Calculated properties

HSE06 run on Sc₄InGaC₂ (space group R3̄m, no. 166) finished: ΔE_f = -0.7 eV per atom
rev-vdW-DF2 run on Ga₃B₅N₆As₂ (space group Pmm2, no. 25), on the lattice of Al3B5N6As2 finished: mean nearest-neighbour (NN) spacing = 1.616 angstrom, mean radius of the first coordination shell around the gallium site = 1.785 angstrom
PBEsol run on IrPtCuAl₃ (space group Pmm2, no. 25) finished: electronic DOS in a window of about ±0.2 eV centered on the Fermi energy = 0.513 states/eV per atom
PET-OMat-S (machine-learned potential) run on Lu₃CoO (space group R3̄c, no. 167) finished: elastic stiffness constant C44 = 65.21 GPa, isotropic Poisson ratio (VRH) = 0.240, speed of sound (longitudinal, polycrystalline) = 3.966 km s⁻¹, polycrystalline shear wave velocity = 2.320 km s⁻¹, θ_D^el = 288.9 K
PET-OMat-S (machine-learned potential) run on L12 PtNi₃ (space group Pm3̄m, no. 221) finished: V/N = 12 A^3/atom
r²SCAN run on Ga₃Al₂P₄Sb (space group Imm2, no. 44), +4.5% biaxial strain in the (001) plane finished: V/N = 23 A^3/atom
PBEsol run on VGaSe₂ (space group R3̄m, no. 166) finished: ΔE_f = -0.5 eV per atom
PBEsol run on Li2GaMnSe4 (space group P2/m), spins ferromagnetic finished: electronic DOS in a window of about ±0.4 eV centered on the Fermi energy = 0.294 states/eV per atom, spin polarization around the Fermi energy = 26.07 %, largest local magnetic moment (spin contribution) = 3.405 μ_B
r²SCAN run on full-Heusler FeCo₂In finished: magnetic moment = 1.4 Bohr magnetons per atom
PBEsol run on perovskite NdGaO₃, +1% biaxial strain in the (001) plane finished: largest local magnetic moment (spin contribution) = 2.831 μ_B, energy relative to the unstrained structure = 1.612 meV/atom, direction-averaged in-plane stress σ_ip (positive for tension) = 2.512 GPa; vs experiment: NdGaO3 (Pnma): ordered moment = 1.1 μB (for Nd, roughly, below about 1 K, by neutron diffraction, on a powder)
r²SCAN run on Co₂Ag₂Cu₃ (space group R3m, no. 160) finished: magnetic moment = 0.5 Bohr magnetons per atom
PBEsol run on NaNdTa₂O₆ (space group Fm3̄m, no. 225) finished: V/N = 13 A^3/atom
PBEsol+DMFT run on RuCo₆Ni (space group P4/mmm, no. 123) finished: calculated energy band gap = 0.0 eV
BLYP run on TiTaNiCu₂ (space group P4/nmm, no. 129), -1.2% biaxial strain in the (110) plane finished: V/N = 14 A^3/atom
r²SCAN run on CaCoPt₂Ga₄ (space group R3̄m, no. 166) finished: magnetic moment = 0.2 Bohr magnetons per atom
r²SCAN run on PtNi2 (space group P-3m1), on the lattice of CoNi2 finished: electronic DOS in a window of about ±0.2 eV centered on the Fermi energy = 1.151 states/eV per atom, mean Fermi speed = 3.670 10⁵ m/s, spin polarization around the Fermi energy = -77.20 %, largest local magnetic moment (spin contribution) = 0.761 μ_B